monoclinic Ca2Pd6Sb (C2/m, monoclinic) by r2SCAN => density ρ 8.14 g/cc, energy relative to the most stable decomposition products 31 meV/atom, E_coh 4.12 eV per atom, total density of states (TDOS) at E_F 0.45 per eV per atom
orthorhombic ZnHf6N4 (Cmcm, orthorhombic), neutral missing N atom, N-rich by r2SCAN => defect formation enthalpy ΔH_f 3.38 eV
triclinic Ga17O16(AsPO6)(AsO4)5 (P1, triclinic) by r2SCANh => calculated energy gap 2.45 eV
monoclinic AgGaTeSe (Cc, monoclinic) by r2SCAN+rVV10 => density ρ 5.86 g/cc, energy relative to the most stable decomposition products 12 meV/atom, E_coh 3.25 eV per atom
tetragonal KMgP(001) (P4/nmm, tetragonal) by r2SCAN+rVV10 => surface formation energy 0.26 J m⁻²
orthorhombic Y3CoO6 (Cmc2_1, orthorhombic) by r2SCAN+rVV10 (remark: or more) => electron effective mass in the heaviest direction 50 mₑ, effective hole mass m_h* along the direction of largest mass 50 mₑ
orthorhombic BaZn2O3(010) (Cmc2_1, orthorhombic) by r2SCAN => ionization potential 4.79 eV
hexagonal TiW7S16 (P-6m2, hexagonal) by HSE06+D3 => calculated energy gap 0.00 eV
tetragonal AgZn2AlTe4 (I-4, tetragonal), neutral missing Ag atom by r2SCAN+rVV10 => change in net spin moment caused by a single vacancy 0.00 μB
orthorhombic BaGa2Se4 (Cccm, orthorhombic) by HSE06 => calculated E_g (direct) 2.92 eV, calculated E_gap with SO coupling 2.66 eV
delafossite YCuO2 (R-3m, rhombohedral), Co interstitial by r2SCAN => net cell magnetic moment change ΔM for one added Co atom 1 μB
monoclinic In17Al18SiP36 (Pm, monoclinic) by r2SCANh => magnetic moment 0.00 μB/atom
monoclinic CrTe5 (P2/m, monoclinic) by r2SCAN+rVV10 => exfoliation energy (E_exf) 23.35 meV/Å²
kesterite Li2CuPS4 by HSE06 => calculated E_g (direct) 3.34 eV
SrNi4O8 (R-3m) by r2SCAN+U => OH adsorption free energy 1.93 eV
orthorhombic MgCd2O3(100) (Cmc2_1, orthorhombic) by r2SCAN => ionization potential 6.01 eV
tetragonal Ti2NbBi (P4/mmm, tetragonal) by PBEsol => incompressibility 128 GPa
Zr36RhGe17N18 (P-6m2) by r2SCAN => density ρ 7.09 g/cc, energy relative to the most stable decomposition products 160 meV/atom, E_coh 6.30 eV per atom, total density of states (TDOS) at E_F 0.43 per eV per atom
α-alumina by r2SCAN => density ρ 3.99 g/cc, energy relative to the most stable decomposition products -313 meV/atom, E_coh 6.45 eV per atom; vs experimental value: density = 4 g/cm³ (corundum, 298 K), cohesive energy = 6.342 eV per atom (hexagonal, 0 K)
rhombohedral NaInS2 (R-3m, rhombohedral) by evGW0 => calculated energy gap 3.42 eV; vs experimental value: band gap = 2.3 eV
orthorhombic Pb3ZrTi2O9 (Pmm2, orthorhombic), Tl-for-Pb substitution by the study of a defect (r2SCAN, against HSE06's band edges, with one trapped carrier's self-interaction removed) => defect formation energy (DFE) with E_F at the center of the band gap, under defect-favoring growth conditions -0.07 eV
cubic RhPSe (P2_13, cubic) by r2SCAN => formation energy -0.74 eV per atom
orthorhombic MgZr2S4(201) (Cmmm, orthorhombic) by the study of adsorption in HSE06 (starting from r2SCAN's structures) => hybrid-DFT (HSE06) adsorption energy for *H 0.07 eV
orthorhombic Mn3Co2RhAs3(120) (Amm2, orthorhombic) by r2SCAN => electron work function 4.32 eV
rock-salt hafnium carbide(100) by learned potential, on a structure that it relaxed and DFT didn't => MLIP adsorption energy of CO at the MLIP-relaxed geometry, without DFT relaxation -1.07 eV
BaMn3O6 (C2/m) by r2SCAN+U => G 69 GPa, modulus of elasticity 176 GPa
Ca8BiTa11O38 (P2), (11-1) surface by r2SCAN (remark: may be polar) => surface formation energy 1.07 J m⁻²
monoclinic Mg2CdZn2Te5 (C2, monoclinic) by an optimally tuned hybrid with spin-orbit coupling => calculated energy gap 2.85 eV
orthorhombic silver aluminate (Pna2_1, orthorhombic) by r2SCANh => calculated E_g (direct) 2.35 eV, calculated E_gap with SO coupling 2.09 eV, density ρ 5.47 g/cc, energy relative to the most stable decomposition products 67 meV/atom; vs experimental value: band gap = 2.95 eV (powder)
hexagonal Zr2Fe3Ir(10-10) (P6_3/mmc, hexagonal), slab: large by RPBE => DFT (RPBE) adsorption energy for O* -2.499 eV
orthorhombic YZrNi2 (Pmma, orthorhombic) by r2SCAN => density ρ 6.81 g/cc, energy relative to the most stable decomposition products 50 meV/atom, E_coh 5.14 eV per atom, total density of states (TDOS) at E_F 0.70 per eV per atom
tetragonal Ba3PtO4 (P4/mbm, tetragonal) by r2SCAN+rVV10 => formation energy -2.26 eV per atom